Computed values

Compound; Symmetry; System; experimental value; Theory; Remark; Result
In2CdSiAs4; I-42m; (102) facet; -; r2SCAN+rVV10; -; surface energy σ 0.73 J m⁻²
Hf3B2O; P3m1; -; -; r2SCAN meta-GGA; -; average volume per atom 12.6 Å³/atom
BNH2; Pmc21; -; -; HSE06 hybrid DFT; -; calculated VBM–CBM gap 4.60 eV
Mn5Ga2Al; I4/mmm; -; -; r2SCAN meta-GGA; -; "density 6.52 g/cc; ΔE vs. competing phases 29 meV per atom; cohesive energy per atom 3.38 eV/atom; DOS at the Fermi level 0.49 per eV per atom"
Ti9SiO20; Cmmm; -; -; r2SCANh; -; net magnetization 0.00 Bohr magnetons per atom
MgAl2SiAs4; I-42m; -; -; r2SCAN meta-GGA; -; enthalpy of formation -0.52 eV/atom
ScCuS2; P3m1; -; volume = 18.40 Å³/atom (diffraction); r2SCAN+rVV10; -; average volume per atom 17.9 Å³/atom
Pb3GeS4; Pm; -; -; r2SCAN meta-GGA; -; net magnetization 0.00 Bohr magnetons per atom
ordered In0.5Ga12.5N2; R-3m; -; -; r2SCAN meta-GGA; -; average volume per atom 19.4 Å³/atom
Sn2HgGe4SiAs2; I-4m2; -; -; r2SCAN meta-GGA; -; enthalpy of formation 0.03 eV/atom
alpha-quartz silica; -; temperature: 600; -; r2SCAN meta-GGA; -; lattice thermal conductivity along the c axis at 600 K (BTE, r2SCAN) 4.53 W/mK
Nb10Ta5Ba2O32; R3; -; -; r2SCAN meta-GGA; -; average volume per atom 12.8 Å³/atom
HfSi2O6; C2; -; -; r2SCAN meta-GGA; without LO-TO splitting; maximum zone-center phonon frequency (no LO-TO splitting) 1091 1/cm
WTiMgLiO6; R3; -; -; r2SCAN+rVV10; -; average volume per atom 10.2 Å³/atom
CrMoO3; R3c; temperature: 300; -; Boltzmann equation in r2SCAN+U; -; "mean relative phonon linewidth at 300 K (BTE, r2SCAN+U) 0.66 %; relative contribution of phonon coherences to the lattice thermal conductivity at 300 K (BTE, r2SCAN+U) 0.65 %"
Ta4O; I4/mmm; (111) facet; -; DFT (PBEsol); -; surface energy σ 2.21 J m⁻²